First-principles data

ordered Mg0.5Zn0.5 (space group Pmma) / GGA-PBEsol / volume: 16.6 Å³ per atom
zinc-blende gallium(III) nitride (space group F-43m) / GGA-PBE / volume: 11.8 Å³ per atom [experimental value: GaN (P63mc): volume 11.52 Å³/atom (diffraction)]